Simulation summary

Al2Co in P-3m1 was studied in MEAM (force field) (remark: doubtful: it relaxed to a cell whose proportions differ from the given one's by over 8%; without LO-TO splitting), where its top zone-centre optical mode equals 375 cm-1.
Within DFT-r2SCAN, Ni2PdPtSi4 in Pm is found to have an average DOS within approximately ±0.4 eV of the Fermi level of 0.278 states/eV per atom.
ordered Ta0.5Nb1.5VN3(10-10) surface in P-62m (13.0-Å-thick slab) was studied in DFT-PBE, where its average distance from each atom to its closest neighbor equals 2.105 Å, its vertical distance between the film's topmost and bottommost nuclei equals 11.54 Å and its min. internuclear distance equals 1.944 Å.
A neutral Pt vacancy (site 2 of 3) in Pt3TeSe5 in P3m1 (36-atom cell, from the pure elements) was studied in PET-MAD-S 1.6 (machine-learned potential) (remark: doubtful: it includes the strain energy of another functional's geometry), where its formation enthalpy equals 2.49 eV.
AlInO3(100) surface in C2/m (19.2-Å-thick slab) was studied in DFT-PBE, where its VBM depth below vacuum equals 6.60 eV.
Within DFT-r2SCAN, Sn2CdPb3Te4Se2 in Cmmm is found to have an average DOS within approximately ±0.4 eV of the Fermi level of 0.090 states/eV per atom.
Within DFT-PBE, InNbTiC(11-20) surface in P-6m2 (4.7-Å-thick slab) is found to have an average distance from each atom to its closest neighbor of 2.289 Å, a vertical distance between the film's topmost and bottommost nuclei of 3.316 Å and a min. internuclear distance of 2.013 Å.
ordered ZnS0.75Se0.25 in Pmm2 was studied in DFT-r2SCAN, where its electron effective mass m* equals 0.18 m_0.
3C-silicon carbide(110) surface in F-43m (slab thickness 7.7 Å, H-passivated) was studied in HSE06@PBE, where its computed band gap equals 3.03 eV. In the lab, bulk SiC (β (cubic, diamond-type), F-43m) shows a band gap of 2.2 eV.
Within DFT-r2SCAN, NiFe2Mn in P4mm is found to have an average volume per atom of 12.1 Å^3/atom.
Within MACE-MPA-0 (machine-learned potential), the point defect Fe_Nb in MoNbSe3Te in P3m1 (1 of 4 replaced) (remark: doubtful: it includes the strain energy of another functional's geometry) is found to have a ΔE_sub of 1.66 eV.
BaPSe3 in P21/c was studied in vdW-DF-cx (remark: doubtful: it includes the strain energy of another functional's geometry), where its E_form equals -1.10 eV per atom.
A (010)-oriented film of ordered Sn0.5Ge0.25Si0.25 (with a thickness of about 8 Å, orientation given in the ordered crystal's own axes) was studied in DFT-r2SCAN, where its work function Φ equals 4.41 eV.
Within PW91, GaSr3N3 in P63/m is found to have an average volume per atom of 19.6 Å^3/atom. Experiment gives GaSr3N3 (P63/m) a volume of 19.25 Å³/atom (235 K, diffraction).
Within PBE+D3, BiSbSe2Te in C2/m (remark: doubtful: the gap is so narrow that the bands may be inverted) is found to have an electron effective mass m* of 0.11 m_0.
Within DFT-PBEsol, Ge substituting for Al in Ga3AlAs4 in Pmm2 (1 in 4) (remark: doubtful) is found to have a ΔE_sub of 1.57 eV.